DFT results

orthorhombic Sb3O7F (space group Cmmm, orthorhombic), biaxially strained by +2% in the (010) plane / PBE / computed band gap: 0.0 eV
orthorhombic ScNbSi2 (space group Pmc2_1, orthorhombic), biaxially strained by -0.5% in the (001) plane / PBE / average volume per atom: 16 Å^3/atom
monoclinic TiTaVSi6 (space group P2, monoclinic), +2% biaxial strain parallel to (100), zero out-of-plane strain / r2SCAN / electronic DOS in a window of about ±0.2 eV centered on the Fermi energy: 0.298 states/eV per atom / avg. in-plane stress (+ = tension): 8.760 GPa
rhombohedral TiZrO4 (space group R-3m, rhombohedral), at 10 GPa / PBEsol / electron effective mass: 1.41 m₀
sinoite (Si2N2O) / PBE / unit cell dimension a: 8.966 Å / b-axis lattice constant: 5.548 Å / lattice parameter c: 4.896 Å / mass per unit volume: 2.733 g/cm^3 / mean distance to the closest neighbouring atom: 1.677 Å / smallest first-neighbour distance of oxygen: 1.639 Å [experiment: a = 8.872, b = 5.492, c = 4.849 Å (diffraction, on the paper's own axes), density 2.84 g/cm³ (sinoite)]
tetragonal SrAl2HfO6 (space group P4/mmm, tetragonal) / PBEsol / electron effective mass: 0.57 m₀
cubic PbSrHf2O6 (space group Fm-3m, cubic) / LDA / mass per unit volume: 9.200 g/cm^3 / mean distance to the closest neighbouring atom: 2.204 Å / unit cell dimension a: 8.143 Å / ⟨d⟩ from the Hf site to its 6 NNs: 2.036 Å
NbSe2, sheet, -2.4% biaxial strain in its plane / PBE (remark: without LO-TO splitting) / ω_max(Γ): 301 1/cm
trigonal MgHgZn2S4 (space group P3m1, trigonal), +2.4% biaxial strain parallel to (0001), zero out-of-plane strain / PET-OMat-S (machine-learned potential) / strain energy Es: 10.34 meV atom⁻¹ / avg. in-plane stress (+ = tension): 2.858 GPa
orthorhombic Ta2O5 (space group Cmmm, orthorhombic) / PBEsol (remark: doubtful) / electron effective mass: 0.41 m₀
tetragonal In3P2As (space group I-4m2, tetragonal) / r2SCAN / elastic stiffness constant C33: 93.14 GPa / elastic stiffness constant C44: 43.37 GPa / Poisson's ratio from the Hill-averaged bulk and shear moduli: 0.284 / Vickers hardness predicted by an empirical model: 4.929 GPa / longitudinal sound speed in the polycrystalline material: 4.648 km s⁻¹ / S-wave velocity of the polycrystalline material: 2.554 km s⁻¹
C15 ZrMo2, +1.6% biaxial strain parallel to (001), zero out-of-plane strain / vdW-DF-cx / electronic DOS in a window of about ±0.2 eV centered on the Fermi energy: 0.567 states/eV per atom / strain energy Es: 12.11 meV atom⁻¹ / avg. in-plane stress (+ = tension): 6.602 GPa
orthorhombic ZnSiN2 (space group Pna2_1, orthorhombic), [100] axis strained uniaxially by -0.75% / PBEsol (remark: doubtful) / hole effective mass mh* harmonically averaged over directions: 1.205 m₀
trigonal Zr4In2CN (space group P-3m1, trigonal) / PBEsol / average volume per atom: 18 Å^3/atom
alpha-TiCl3 / rev-vdW-DF2 / net spin moment: 0.2 μB/atom
W4SeTe7 (space group P3m1) / r2SCAN / computed band gap: 0.7 eV
Ba2ZrTiO6 (space group P4/mmm), +1.6% uniaxial strain along [001] / PBEsol / average lateral strain: -0.356 %
monoclinic GaAl2N3 (space group Cm, monoclinic), biaxially strained by +2.4% in the (001) plane / PBE / computed direct band gap: 2.854 eV [experiment: GaAl2N3 (alloy, P63mc): band gap 4.87 eV (film, optical transmittance and reflectance)]
monoclinic Ge3Si5 (space group Pm, monoclinic) / LDA (remark: doubtful: it includes the strain energy of another functional's geometry) / formation energy: 0.0 eV per atom
TaMoS4, two-dimensional crystal, +1.5% equibiaxial in-plane strain / PBE / mean distance to the closest neighbouring atom: 2.448 Å / thickness t measured between outermost atomic centres: 3.092 Å / smallest first-neighbour distance of molybdenum: 2.444 Å / longest Mo–X distance (X = first-shell neighbor): 2.445 Å
tetragonal PbGeO2 (space group P4/nmm, tetragonal) / rVV10 / elastic stiffness constant C13: 17.32 GPa / elastic stiffness constant C33: 34.85 GPa / elastic stiffness constant C44: 18.02 GPa / Poisson's ratio from the Hill-averaged bulk and shear moduli: 0.338
hexagonal HfMn6Si6 (space group P6/mmm, hexagonal) / PBE / max. atomic spin moment ms: 1.800 Bohr magnetons
Sr2BiTaO6 (space group P4/mmm) / TPSS / electronic DOS in a window of about ±0.2 eV centered on the Fermi energy: 0.092 states/eV per atom
Sb4Se3Te3, two-dimensional crystal, uniaxial ε = +2.25% along the shortest lattice translation / PBE / EA: 4.8 eV
orthorhombic TiTa2NbO8 (space group Imm2, orthorhombic) / PET-OMat-S (machine-learned potential) / average volume per atom: 12 Å^3/atom
tetragonal TiTaO4 (space group I-4m2, tetragonal) / SevenNet-0 (machine-learned potential) / K0: 146 GPa
WS2, two-dimensional crystal, +0.5% equibiaxial in-plane strain / PBEsol / electron effective mass: 0.29 m₀
HfO2 (space group P42/nmc), +3% uniaxial strain along [100], other dimensions held / PBE / lowest Γ-point phonon frequency excluding acoustic modes (imaginary reported as negative): -102.1 1/cm
orthorhombic MnFePtNi (space group Pmmm, orthorhombic) / MACE-MPA-0 (machine-learned potential) / isotropic shear modulus μ (Hill approximation): 89.67 GPa / Young's modulus (Voigt–Reuss–Hill average): 231.2 GPa
wurtzite ZnO / PBE / lowest Γ-point phonon frequency excluding acoustic modes (imaginary reported as negative): 110.1 1/cm
orthorhombic Lu2Sc2InGa2N7 (space group Imm2, orthorhombic) / PET-OMAD-S (machine-learned potential) (remark: without LO-TO splitting) / ω_max(Γ): 628 1/cm
tetragonal SrNaInHg (space group P4/nmm, tetragonal) / rev-vdW-DF2 / formation energy: -0.3 eV per atom